Computed values

According to r2SCAN meta-GGA, Pd5AuCu8 (space group Amm2) (P = 10 GPa) has a longest Cu bond length in the first coordination shell of 2.809 Å and a relative change in volume ΔV/V_0 of -5.000 %.
According to HSE06+D3(BJ), carbon dioxide (space group Pnma) has a m_e* of 0.75 m_e.
At the r2SCAN meta-GGA level, Cs2H2Te (space group C2/c) shows an isotropic shear modulus μ (Hill approximation) of 2.61 GPa, a Hill Young's modulus E_H of 7.25 GPa, a Hill-averaged Poisson ratio of 0.391, a polycrystalline longitudinal sound velocity of 1.989 km s⁻¹ and a transverse acoustic velocity v_T in polycrystalline form of 0.842 km s⁻¹.
At the DFT (PBEsol) level, AlGaV2O8 (space group Cm) (remark: doubtful: two programs disagree under PBEsol) shows a harmonic mean of the directional hole effective masses of 2.760 m_e.
At the HSE06 hybrid DFT level, BaSrTa2O6 (space group P4/mmm) shows a D(E) averaged from about 0.2 eV below to about 0.2 eV above E_F of 0.176 states/eV per atom.
At the v2-sregTM level, CrFePt6 (space group P4/mmm) ((110) biaxial strain, ε = +1.6%) shows a D(E) averaged from about 0.2 eV below to about 0.2 eV above E_F of 1.077 states/eV per atom, a spin polarization P close to the Fermi level of 28.37 % and a highest spin moment of any atom of 3.363 μ_B.
According to DFT (PBEsol), La2Fe4RhB4 (space group Fmmm) has a D(E) averaged from about 0.4 eV below to about 0.4 eV above E_F of 0.730 states/eV per atom, a spin polarization P close to the Fermi level of -40.04 % and a highest spin moment of any atom of 1.190 μ_B.
According to r2SCAN meta-GGA, WV3O8 (space group Cmmm) ((001) biaxial strain, ε = +1%) has a longest W bond length in the first coordination shell of 1.948 Å and a strain perpendicular to the (001) plane of -0.713 %.
According to MEAM (force field), isoferroplatinum (FePt3) (uniaxial strain ε = +1.6% along [111]) (remark: not the ground state) has a cell volume per atom of 14.3 A^3/atom. Experiment gives unstrained FePt3 (Pm-3m) a volume of 14.42 Å³/atom (diffraction).
According to DFT (PBEsol), Zr4VGe3 (space group I4/mcm) has a cell volume per atom of 17.8 A^3/atom.
According to r²SCAN+D3(BJ), CHI3 (space group P63) (at 8 GPa) has a cell volume per atom of 21.7 A^3/atom.
At the r2SCAN meta-GGA level, YScSb (space group P4/nmm) shows a cell volume per atom of 25.7 A^3/atom.
According to N12, Sr2AgBi (space group Fm-3m) (remark: doubtful: the gap is so narrow that the bands may be crossed or inverted) has a calculated band-gap energy of 0.12 eV.
According to HSE06 hybrid DFT, MgHgZnSe3 (space group Imm2) (lattice fixed to that of MgHgZnS3) has a calculated band-gap energy of 2.04 eV.
At the PET-OMAD-S+D3(BJ) (machine-learned potential) level, hexagonal K3Bi (space group P63/mmc) shows a lowest optical phonon frequency at Γ (imaginary shown as negative) of 28.61 cm-1.
According to r2SCAN meta-GGA, Cs2RbHg12As9 (space group Cmmm) (remark: doubtful: it includes the strain energy of another functional's geometry) has a heat of formation of -0.01 eV atom⁻¹.